Computed values

Formula & Symmetry & System & Theory & Remark & Result & expt. \\
\hline
Cd5SeTe4 & R3m & -3.6% biaxial strain in the (0001) plane, other dimensions held & optB88-vdW & - & directionally averaged hole effective mass (harmonic mean) 0.152 mₑ & - \\
PbFCl-type calcium hydride bromide & - & - & hybrid DFT (HSE06) & - & calculated Eg (direct) 5.050 eV & - \\
WO3 (tungsten trioxide) & P4/nmm, no. 129 & - & DFT (PBE) & - & shear modulus (VRH average) 90.88 GPa; aggregate Young's modulus Y (VRH) 228.2 GPa; E − E(P6/mmm) -26.03 meV atom⁻¹; Hill-averaged Poisson ratio 0.256; isotropic aggregate VP 6.423 km s⁻¹ & - \\
WFe2 & P63/mmc, no. 194 & - & DFT (PBEsol) & doubtful & average volume per atom 11.8 Å^3/atom & - \\
L11 PdPt & - & [11-20]–[0001] shear strain: +4.5% & vdW-DF-C09 & - & DOS within ~0.2 eV of EF 1.733 states/eV per atom; average Fermi velocity 3.589 10⁵ m/s & - \\
PdNi5Al6 & C2/m, no. 12 & -0.75% (010) biaxial strain & DFT (PBEsol) & - & maximum distance from Ni to its first-shell neighbors 2.528 Å; strain perpendicular to the (010) plane 1.130 % & - \\
Ta3NbC4 & Pmmm, no. 47 & -0.75% [001] uniaxial strain & PET-MAD-S 1.6 (machine-learned potential) & - & total energy per atom referenced to zero strain 0.532 meV atom⁻¹; uniaxial stress (tension positive) -2.023 GPa & - \\
MnFe2Ni9 & Cmmm, no. 65 & -0.5% (001) biaxial strain & DFT (PBEsol) & - & lattice parameter along the a axis 4.920 Å; unit-cell edge length b 14.76 Å; unit cell dimension c 3.517 Å; calculated density 9.037 g cm⁻³; average distance from each atom to its closest neighbor 2.445 Å; d_min(Ni–first shell) 2.438 Å & - \\
Ta2MoLi & Fm-3m, no. 225 & - & DFT (PBE) & - & DOS at the Fermi level 0.826 states/eV per atom; average Fermi velocity 4.181 10⁵ m/s & - \\
MoSeTe & Pm & - & rSCAN & doubtful: it includes the strain energy of another functional's geometry & heat of formation -0.43 eV/atom & - \\
TiNbN2 & P4/mmm, no. 123 & +1.6% (110) biaxial strain & DFT (r2SCAN) & doubtful & average Fermi velocity 7.345 10⁵ m/s & - \\
Ta4Co2C & Fd-3m, no. 227 & - & DFT (PBE) & - & net magnetic moment μ 0.26 μ_B/atom & - \\
wurtzite indium phosphide & - & - & PET-OMat-S (machine-learned potential) & without LO-TO splitting & highest-frequency Γ mode without LO–TO splitting 313 cm⁻¹ & InP (zinc blende (B3), F-43m): highest zone-centre phonon = 306.9 cm⁻¹ (confocal micro-Raman) \\
TaP (tantalum phosphide) & P-6m2, no. 187 & - & DFT (r2SCAN) & without LO-TO splitting & highest-frequency Γ mode without LO–TO splitting 366 cm⁻¹ & TaP (non-centrosymmetric body-centred tetragonal (NbAs type), I41md): highest zone-centre phonon = 410.9 cm⁻¹ (single crystal, 300 K, polarized micro-Raman) \\
KCrAs2S7 & C2 & +0.8% biaxial strain in the (001) plane & DFT (PBEsol) & - & effective mass of electrons 0.35 mₑ & - \\
GaAl4BN6 & P3m1 & - & DFT (PBEsol) & - & calculated Eg (direct) 3.503 eV & - \\